crystal  symmetry  system  theory  V/N [A^3/atom]  observed
tetragonal SrCs₂H₄  I4/mmm, tetragonal  -  PBEsol+SOC  25.0  -
Na4LiI5  Immm  -  r2SCAN  32.5  -
Mg2Ge2P3Bi  C2  -  r2SCAN  24.5  -
orthorhombic Al₃AgTi₂  Cmmm, orthorhombic  under biaxial strain of +0.75% in the (010) plane  r2SCAN  16.2  -
cubic BiAu₄Sr₄Sb₃  P4̄3m, cubic  -  HSE06  29.0  -
tetragonal Sr₂GeO₄  I4/mmm, tetragonal  -  PET-MAD-S 1.6 (machine-learned potential)  13.0  -
tetragonal Ga₅AsSb₄  I4̄m2, tetragonal  -  PBEsol  27.3  -
rhombohedral CsBrF₆  R3̄m, rhombohedral  -  LDA  16.0  CsBrF6 (R-3): volume 17.48 Å³/atom (diffraction)
tetragonal V₂BiYO₈  I4̄m2, tetragonal  -  PBEsol  13.7  -
triclinic CaGe₂O₅  P1̄, triclinic  under biaxial strain of +1% in the (100) plane  HSE06  11.6  unstrained CaGe2O5 (P-1): volume 11.35 Å³/atom (diffraction)
tetragonal BiNbZr  I4/mmm, tetragonal  -  HSE06  22.1  -
ramsdellite TiO2  Pnma  -  PBEsol  11.3  volume 11.43 Å³/atom (diffraction)
Ta2W2Ru  P-1  -  r2SCAN  16.2  -
cubic SnNbO₄  P2₁3, cubic  -  HSE06  15.0  -
trigonal Hf₃S₃Se₂Te  P3m1, trigonal  under biaxial strain of +0.75% in the (0001) plane  r²SCAN+D3(BJ)-ATM  25.1  -
Ba2Pt2RhAuB4  C222  -  vdW-DF3-opt2  17.7  -